TlU2Se6 (Immm): theory against experiment

Volume
- calculated, r²SCAN: 27.79 Å³/atom
- calculated, CHGNet 0.3.0 (machine-learned potential): 27.54 Å³/atom
- calculated, SevenNet-0 (machine-learned potential): 27.89 Å³/atom
- calculated, r2SCAN+rVV10: 27.07 Å³/atom
- calculated, PBEsol: 25.48 Å³/atom
- lab: 26.97 Å³/atom (100 K, diffraction)